DFT results

At the GFN1-xTB (tight binding) level, Sn₂SiGe₅ (P3m1, trigonal) shows a cell volume per atom of 25.9 Å³/atom.
At the GGA-PBEsol level, rock-salt indium monophosphide(110) surface (Fm3̄m, cubic) (d_slab = 5.8 Å) shows an E_surf of 0.88 J/m^2. In the lab, InP (F-43m) shows a surface energy of 0.86 J/m² ((110) face, fracture surface energy).
According to RPBE, Co₂HfSi₂(100) surface (I4/mmm, tetragonal) (d_slab = 5.5 Å) has a density of electronic states g(E) within roughly 0.2 eV on either side of the Fermi level of 1.036 states/eV per atom.
According to r2SCAN+D3(BJ), elemental bismuth-I has a cell volume per atom of 35.6 Å³/atom. Experiment gives it a volume of 35.39 Å³/atom (diffraction).